Simulation summary

[PBEsol] Ni2PtCuCo2Si6 (space group Pc, monoclinic), superlattice with a 2 + 2 repeat: theoretical bandgap = 0.00 eV
[HSE06] Pt2Al (space group I4/mmm): theoretical bandgap = 0.00 eV
[r²SCAN] Ir3SiGe (space group P2/c, monoclinic), superlattice with a 2 + 2 repeat: theoretical bandgap = 0.00 eV
[LDA] Sn4Pb2S4TeSe (space group Cm, monoclinic), superlattice with a 1 + 1 repeat: theoretical bandgap = 0.75 eV
[LDA] ScGaInAlN4 (space group P1), 2 + 2 superlattice (remark: doubtful: the cells may differ in a second way, such as a distortion that only some of them made, so their differences needn't come from the stated change): theoretical bandgap = 2.15 eV
[HSE06] SrCeN2 (space group R-3m): theoretical bandgap = 2.06 eV
[optPBE-vdW] TiCu4GeSe3S3 (space group Cm, monoclinic), superlattice with a 2 + 2 repeat (remark: doubtful: the gap is so narrow that the bands may be crossed or inverted): theoretical bandgap = 0.14 eV
[PBEsol] RhCoCr6 (space group Pm-3, cubic), superlattice with a 1 + 1 repeat: theoretical bandgap = 0.00 eV
[r²SCAN] Au3Mo (space group I4/mmm, tetragonal): theoretical bandgap = 0.00 eV
[HISS] Co4ZrMg (space group F-43m, cubic): theoretical bandgap = 0.00 eV
[WC] Ta2LiNaO6 (space group R3, rhombohedral), superlattice with a 2 + 2 repeat: theoretical bandgap = 3.32 eV
[HSEsol] Ag2RhRuW4 (space group P4/mmm, tetragonal), superlattice with a 1 + 1 repeat: theoretical bandgap = 0.00 eV
[evGW0@r2SCAN] orthorhombic lanthanum tantalate: theoretical bandgap = 5.57 eV
[TASK] VSe2H, sheet: theoretical bandgap = 1.93 eV
[HSE12] SnZnAsP (space group I212121, orthorhombic), superlattice with a 1 + 1 repeat: theoretical bandgap = 1.45 eV
[HISS+SOC] CrMnWReTa4 (space group Pmm2, orthorhombic), superlattice with a 1 + 1 repeat: theoretical bandgap = 0.00 eV
[PBEsol] CaPbP2 (space group I-42d) (remark: doubtful: it relaxed to a cell whose proportions differ from the given one's by over 8%): theoretical bandgap = 0.63 eV
[LDA] In2SeS (space group P4/mmm, tetragonal), superlattice with a 3 + 3 repeat: theoretical bandgap = 0.00 eV
[HSE06] Zn2RbCsSbP (space group P-3m1, trigonal), superlattice with a 2 + 2 repeat (remark: doubtful: differences from other cells or methods may come from unequal k-meshes, smearings or other settings): theoretical bandgap = 0.37 eV
[LC-ωPBE+SOC] Cd2Pb4Se3S3 (space group Pmmm, orthorhombic), superlattice with a 1 + 1 repeat: theoretical bandgap = 4.14 eV
[HSE06+D3(BJ)] tantalum diselenide, sheet, 2L, θ = 0°, Se aligned over a deeper Se atom: theoretical bandgap = 0.00 eV
[SCAN+rVV10] Sn2Hf2S7Te (space group Cm, monoclinic): theoretical bandgap = 0.00 eV
[r2SCAN-L] AgYMgLi (space group Pmm2, orthorhombic), superlattice with a 2 + 2 repeat: theoretical bandgap = 0.00 eV
[DD-RSH-CAM] SnAu2Ag2GeO4 (space group C2, monoclinic), superlattice with a 1 + 1 repeat: theoretical bandgap = 1.87 eV
[HISS+SOC] PtFeNb2Ta2 (space group Cmme, orthorhombic), superlattice with a 1 + 1 repeat: theoretical bandgap = 0.00 eV
[HSE12s] Pb2Sr (space group P-3m1, trigonal): theoretical bandgap = 0.00 eV
[HSE06] germanium diselenide (space group I-42d, tetragonal): theoretical bandgap = 2.69 eV; vs lab value: GeSe2 (P21/c): band gap 2.74 eV (at an unstated temperature)
[PBEsol0] ZnMgO2 (space group P4/mmm, tetragonal), superlattice with a 1 + 1 repeat: theoretical bandgap = 4.21 eV; vs lab value: Mg0.5Zn0.5O (alloy): band gap 4.5 eV (film)
[MS2] L12 TaCo3 (space group Pm-3m): theoretical bandgap = 0.00 eV
[HSE12s] anti-Ruddlesden–Popper Ca4As2O: theoretical bandgap = 1.97 eV
[LAK] SnGeO4 (space group Cmmm, orthorhombic): theoretical bandgap = 2.18 eV
[OFR2] NbSeS (space group P-3m1, trigonal), superlattice with a 2 + 2 repeat: theoretical bandgap = 0.00 eV